Calculated properties

BiSb3S4Te2 (space group Cm), uniaxial strain ε = +1% along [010] by r2SCAN+D3(BJ) => E_strain 0.648 meV atom⁻¹, uniaxial normal stress (compression negative) 0.732 GPa
antiperovskite Sc3InN (space group Pm-3m), -1.2% uniaxial strain along [110] by PBEsol (remark: without LO-TO splitting) => maximum zone-center phonon frequency (no LO-TO splitting) 502 cm^-1
InGaAlP3 (space group P63mc) by PBEsol => V/N 21.9 Å^3/atom
K2AlH5 (space group P4/mmm) by PBEsol (remark: without LO-TO splitting) => maximum zone-center phonon frequency (no LO-TO splitting) 1498 cm^-1
InGaSSe (space group R3m), biaxial ε_∥ = -1%, (0001) plane by r2SCAN+D3(BJ) => theoretical bandgap 1.28 eV
Ca2LaTaSe6 (space group R-3) by GAM (remark: without LO-TO splitting) => maximum zone-center phonon frequency (no LO-TO splitting) 216 cm^-1
D03 Fe3Ga (space group Fm-3m) by HSE12 => net spin moment 0.74 μB/atom
Zr3O (space group R-3c), on the lattice of Zr3N by PBEsol => density of states N(E) averaged over approximately E_F ± 0.2 eV 0.445 states/eV per atom
ordered Mg0.5Zn0.5O (space group P-6m2) by HSE06 => theoretical minimum direct energy gap 3.794 eV; vs measured: Mg0.5Zn0.5O (alloy, P63mc): band gap 4.5 eV (film)
LaAu4Pd (space group F-43m) by vdW-DF2 => density of states N(E) averaged over approximately E_F ± 0.2 eV 0.573 states/eV per atom
ordered Mg0.5Zn0.5Se (space group I-42d) by LDA => relative permittivity ε_r (electronic contribution, averaged over directions) 5.950, long-wavelength refractive index n_∞ averaged over polarisation directions 2.439, optical birefringence (extraordinary minus ordinary) 0.020
Tl3NbSe4 (space group I-43m) by r2SCAN-L => theoretical minimum direct energy gap 2.188 eV
chalcopyrite-type ZnGeP2, +3.38% [100]/[001] shear strain by HISS+SOC => theoretical bandgap 1.98 eV; vs measured: unstrained ZnGeP2 (I-42d): band gap 2.0 eV (single crystal, absorption edge and electroreflectance)
NbFe4Pd (space group F-43m) by rev-vdW-DF2 => density of states N(E) averaged over approximately E_F ± 0.2 eV 1.051 states/eV per atom, spin polarization near E_F -24.65 %, maximum site-projected spin moment 1.680 μ_B
MnAu2 (space group I4/mmm), constrained to the TiAu2 lattice by vdW-DF-cx => density of states N(E) averaged over approximately E_F ± 0.2 eV 0.330 states/eV per atom, mean Fermi speed 7.839 10⁵ m/s, spin polarization near E_F -7.45 %, maximum site-projected spin moment 3.875 μ_B; vs measured: unstrained MnAu2 (tetragonal, I4/mmm): ordered moment 3.04 μB (for Mn, 290 K)
InGa4PAs4 (space group R3m), biaxial ε_∥ = -0.75%, (0001) plane by PBEsol => lowest zone-centre optic mode frequency (negative when imaginary) 36.53 cm^-1